Computed values

Compound	Symmetry	System	experimental value	Method	Volume [Å³ per atom]
Mg6SSe2Te3	Pm	-	-	r²SCAN	29.1
Lu2Se3	R-3c	-	-	GGA-PBEsol	26.3
BaS2	Immm	+2.4% biaxial strain in the (010) plane	unstrained BaS2 (C2/c): volume 29.04 Å³/atom (diffraction)	GAM	32.6
Be2Ge2PBi3	C2	-	-	HSE	24.8